Computed values

rev-vdW-DF2 predicts that trigonal Hf2S3Te [No. 156] has an atomic volume of 23.5 Å³/atom.

DFT-HSE06 gives trigonal lanthanum scandium oxide [No. 156] a calculated lowest direct bandgap of 5.418 eV. Experiment gives LaScO3 (Pnma) a band gap of 6.0 eV (onset of optical conductivity).

PBE+U predicts that cryolite-type trisodium hexafluorochromate has an atomic volume of 13.0 Å³/atom. Measurements on Na3CrF6 (P21/c) find a volume of 12.39 Å³/atom (diffraction).

DFT-PBEsol gives tetragonal palladium difluoride (remark: doubtful: the cells may be in different spin or electronic states, so their differences needn't come from the stated change) a mean density of states in a window of roughly ±0.2 eV centred on EF of 0.767 states/eV per atom.